Calculated properties

1. CaGa2Se2S2 in Cccm: HSE06 calculated minimum direct band gap 3.44 eV, bandgap calculated with spin–orbit coupling (SOC) 3.14 eV
2. perovskite BaSnO3: HSE06 calculated minimum direct band gap 2.95 eV, bandgap calculated with spin–orbit coupling (SOC) 2.51 eV, calculated spin-orbit-corrected direct band-gap energy 2.90 eV; vs observed: smallest direct gap 3.5 eV (single crystal, onset of direct absorption, approximate, ellipsometry), band gap 3.17 eV (cubic perovskite, single crystal, 5 K, optical absorption)